DFT results

With DFT (r2SCAN), we obtain for a H-on-O substitution (H(O)) (next to 2 V) in V2HfO7 (Pa-3, no. 205) (1/28 substitution) a cell parameter a of 8.902 Å, an average distance from the dopant site to its 2 nearest neighbors of 1.808 Å and a change in cell volume per atom of 1.001 %. With DFT (r2SCAN), we obtain for BaGe6 (P21/m) a cell parameter a of 4.770 Å, a cell length b of 12.52 Å and a unit cell dimension c of 5.911 Å. Calculations on Pt7Ag5 (P2/m) with DFT (r2SCAN) yield a cell parameter a of 6.306 Å, a cell length b of 3.998 Å and a unit cell dimension c of 7.992 Å. Calculations on Bi substituting for As in CdSiPAs (I212121) (25% Bi) with hybrid DFT (HSE06) yield a cell parameter a of 5.808 Å, a cell length b of 5.952 Å, a unit cell dimension c of 10.88 Å, an average distance from the dopant site to its 4 nearest neighbors of 2.701 Å and a change in cell volume per atom of 4.208 %. With DFT-PBEsol, we obtain for CeOBiS2 (P4/nmm, no. 129) a cell parameter a of 3.958 Å, a unit cell dimension c of 13.40 Å, a density of 6.792 g/cc, a mean nearest-neighbour distance of 2.533 Å and a smallest interatomic separation of 2.330 Å. As measured, it has a = 4.019, c = 13.573 Å (single crystal, 293 K, single-crystal X-ray diffraction). With DFT (r2SCAN), we obtain for ZnAu3 (P-6m2, no. 187) a cell parameter a of 2.954 Å and a unit cell dimension c of 8.903 Å. With DFT (r2SCAN), we obtain for an Al-on-Ge substitution (Al(Ge)) (4-fold site) in CuIr4Ca2Ge3 (C222, no. 21) (1/9 substitution) a cell parameter a of 5.873 Å, a cell length b of 5.873 Å, a unit cell dimension c of 10.24 Å, an average distance from the dopant site to its 4 nearest neighbors of 2.518 Å and a change in cell volume per atom of -0.013 %. With DFT (r2SCAN), we obtain for a Zr-on-Nb substitution (Zr(Nb)) (site 2 of 3) in CrNb5 (Cmmm, no. 65) (2.22% Zr doping) a cell parameter a of 4.655 Å, a cell length b of 13.55 Å, a unit cell dimension c of 3.237 Å, an average distance from the dopant site to its 14 nearest neighbors of 3.048 Å and a change in cell volume per atom of 0.326 %. Calculations on a Cd-on-Mn substitution (Cd(Mn)) in AuMnSe4 (P2/m, no. 10) (12.5% Cd doping) with DFT-PBEsol yield a cell parameter a of 4.901 Å, a cell length b of 3.675 Å, a unit cell dimension c of 7.000 Å, an average distance from the dopant site to its 6 nearest neighbors of 2.755 Å and a change in cell volume per atom of 1.241 %. With DFT (r2SCAN), we obtain for Pt substituting for Ru (next to 5 Ni, 3 Ru and 6 Si) in RuNiSi (P3m1) (25% Pt) a cell parameter a of 4.025 Å, a unit cell dimension c of 5.161 Å, an average distance from the dopant site to its 14 nearest neighbors of 2.696 Å and a change in cell volume per atom of 2.334 %. Calculations on a Fe-on-Ge substitution (Fe(Ge)) in scheelite ZrGeO4 (1/8 substitution) with DFT (r2SCAN) yield a cell parameter a of 4.884 Å, a unit cell dimension c of 10.57 Å, an average distance from the dopant site to its 4 nearest neighbors of 1.794 Å and a change in cell volume per atom of 0.277 %. With DFT (r2SCAN), we obtain for Zn4Au5Hf (P4/mmm, no. 123) (remark: doubtful: the k-mesh, or the interpolation on it, may be too coarse) a cell parameter a of 3.155 Å and a unit cell dimension c of 16.40 Å. Calculations on In12ScSr3 (P4/mmm, no. 123) with DFT-PBEsol yield a cell parameter a of 4.696 Å and a unit cell dimension c of 18.62 Å. With DFT (r2SCAN), we obtain for Mo substituting for Ti (next to 3 Ni and 11 Ti) in Ti13Ni2 (P-1) (3.85% Mo) a cell parameter a of 5.384 Å, a cell length b of 7.043 Å, a unit cell dimension c of 7.105 Å, an average distance from the dopant site to its 14 nearest neighbors of 2.945 Å and a change in cell volume per atom of -0.368 %. With DFT (r2SCAN), we obtain for a vanadium-on-Sb substitution (6-fold site) in Sb4Te3 (R-3m, no. 166) (1/16 substitution) a cell parameter a of 4.286 Å, a unit cell dimension c of 42.90 Å, an average distance from the dopant site to its 6 nearest neighbors of 2.884 Å and a change in cell volume per atom of -2.041 %. With DFT (r2SCAN), we obtain for a Te-on-vanadium substitution (Te(V)) in ilmenite-type VCuO3 (R-3, no. 148) (1/8 substitution) a cell parameter a of 4.987 Å, a unit cell dimension c of 14.12 Å, an average distance from the dopant site to its 3 nearest neighbors of 1.939 Å and a change in cell volume per atom of 2.794 %. Calculations on a Sn-on-Ga substitution (Sn(Ga)) in GaNiPt2 (P4/mmm, no. 123) (1/8 substitution) with DFT-PBEsol yield a cell parameter a of 3.872 Å, a unit cell dimension c of 3.663 Å, an average distance from the dopant site to its 12 nearest neighbors of 2.731 Å and a change in cell volume per atom of 1.517 %. With DFT (r2SCAN), we obtain for Rh4MgSe8 (F-43m, no. 216) a cell parameter a of 10.49 Å, a density of 6.143 g/cc, a mean nearest-neighbour distance of 2.491 Å and a smallest interatomic separation of 2.472 Å. With DFT (r2SCAN), we obtain for Mg substituting for Na in Na2LiAu3 (P63/mmc) (1 in 12) a cell parameter a of 5.546 Å, a unit cell dimension c of 8.601 Å, an average distance from the dopant site to its 16 nearest neighbors of 3.207 Å and a change in cell volume per atom of -0.723 %. Calculations on a Sb-on-Cd substitution (Sb(Cd)) (site 1 of 2) in ordered Cd0.5Zn0.5S0.75Se0.25 (R3m, no. 160) (1/8 substitution) with DFT (r2SCAN) yield a cell parameter a of 4.013 Å, a unit cell dimension c of 40.53 Å and a change in cell volume per atom of 1.446 %. Calculations on Zr4Hf4C7N (Cm, no. 8) with DFT (r2SCAN) yield a cell parameter a of 5.714 Å, a cell length b of 3.299 Å and a unit cell dimension c of 21.61 Å. With DFT (r2SCAN), we obtain for W substituting for Ti in ilmenite NiTiO3 (R-3) (1 in 8) (remark: not the ground state; doubtful) a cell parameter a of 5.030 Å, a unit cell dimension c of 13.81 Å, an average distance from the dopant site to its 6 nearest neighbors of 1.985 Å and a change in cell volume per atom of 0.842 %. Calculations on an As-on-Sb substitution (As(Sb)) in Sn2Ni2Sb (P-1, no. 2) (1/6 substitution) with DFT-PBEsol yield a cell parameter a of 3.951 Å, a cell length b of 5.152 Å, a unit cell dimension c of 9.027 Å, an average distance from the dopant site to its 5 nearest neighbors of 2.478 Å and a change in cell volume per atom of -1.122 %. Calculations on Bi substituting for Si in Cu2ZnSiSe4 (Pmn21) (1 in 4) with DFT (r2SCAN) yield a cell parameter a of 7.844 Å, a cell length b of 6.849 Å, a unit cell dimension c of 6.529 Å, an average distance from the dopant site to its 4 nearest neighbors of 2.739 Å and a change in cell volume per atom of 3.765 %.